r2SCAN+rVV10 run on wolframite-type NiMoO4 (remark: not the ground state) finished: maximum local spin moment = 1.642 Bohr magnetons; vs expt.: NiMoO4 (C2/m): ordered moment = 1.45 μB (for Ni, 1.5 K, neutron powder diffraction)
optB88-vdW run on SrMn2F6 (10-11) surface in P-31m, trigonal, thickness t = 7.0 Å finished: maximum local spin moment = 4.616 Bohr magnetons
DFT-PBEsol run on U2O2Te in I4/mmm, tetragonal finished: maximum local spin moment = 2.037 Bohr magnetons
TM run on CuSiO3 in Pmma, orthorhombic (remark: not the ground state) finished: maximum local spin moment = 0.681 Bohr magnetons
DFT-PBEsol run on CuTa2O6 in P-1, (100) surface, 7.3 Å film (remark: not the ground state) finished: maximum local spin moment = 0.607 Bohr magnetons
HISS run on beta-Co2As2O7 in C2/m, monoclinic finished: maximum local spin moment = 2.752 Bohr magnetons
DFT-PBEsol run on NiF3, (11-20)-oriented slab, ~10 Å thick, outermost F replaced by Cl finished: maximum local spin moment = 1.591 Bohr magnetons
LDA+U run on Nd2CN2O2 in P-3m1, trigonal finished: maximum local spin moment = 2.850 Bohr magnetons
DFT-PBEsol run on Ti6Al2C, (111)-oriented slab, film thickness ~14 Å, plane indexed on the ordered lattice, In replacing the outermost Al atoms finished: maximum local spin moment = 0.294 Bohr magnetons
PBEsol+SOC run on GdCu2Si2 (1 0 0) surface in I4/mmm, tetragonal, thickness t = 4.0 Å finished: maximum local spin moment = 6.719 Bohr magnetons, maximum absolute m_orb over all atomic sites = 0.113 Bohr magnetons
r2SCAN+D3(BJ) run on Y6MoO12 in R-3, Hf substituting for Y, 1 in 12 (remark: doubtful: differences from other cells or methods may come from unequal k-meshes, smearings or other settings) finished: maximum local spin moment = 0.598 Bohr magnetons
hybrid DFT (HSE06) run on Ba3SrTa2O9 in P-3m1, trigonal, C_O center (6-fold site), with 11.1% carbon (remark: doubtful: differences from other cells or methods may come from unequal k-meshes, smearings or other settings) finished: maximum local spin moment = 1.247 Bohr magnetons
MS0 run on TiAu2Al in P4/mmm, (110) surface, 6.5 Å film finished: maximum local spin moment = 1.128 Bohr magnetons
TASK run on Ca2MnSbO6 in C2/m (remark: not the ground state) finished: maximum local spin moment = 3.845 Bohr magnetons
BLYP run on Ba3NiO4 in R-3c, rhombohedral finished: maximum local spin moment = 1.253 Bohr magnetons
hybrid DFT (HSE06) run on Rb2TiF5 (0 1 0) surface in Immm, orthorhombic, thickness t = 9.5 Å finished: maximum local spin moment = 0.800 Bohr magnetons